| Crystal | Symmetry | Method | Static relative permittivity | measured |
|---|---|---|---|---|
| BaWO4 | P21/c | r²SCANh | 16 | BaWO4 (scheelite, I41/a): static permittivity = 8.1 (ceramic, at microwave frequency) |
| Ba2Si3O8 | P21/c | r²SCAN0 | 8 | static permittivity = 8.2 (polycrystal, 98.6% dense, Hakki-Coleman resonator) |
| MgGeO3 | Pbca | hybrid DFT (HSE06) | 8 | static permittivity = 6.8 (polycrystal, microwave dielectric measurement) |
| orthorhombic CdAlAsSe | No. 29 | DFT (r2SCAN) | 10 | - |
| zinc-blende GaP | F-43m | r²SCANh | 11 | static permittivity = 11 (zincblende, 300 K) |
| monoclinic Ba2Sn3O8 | No. 12 | PBE0 | 10 | - |
| tetragonal Cu2CdSiSe4 | No. 121 | r²SCANh | 10 | - |
| trigonal MgZnO2 | No. 156 | hybrid DFT (HSE06) | 7 | - |
| tetragonal Ga2TeS2 | No. 109 | DFT (r2SCAN) | 8 | - |
| Mg2HgZn2Se5 | I-4m2 | r²SCANh | 10 | - |
| tetragonal Ag2BeGeO4 | No. 82 | hybrid DFT (HSE06) | 10 | - |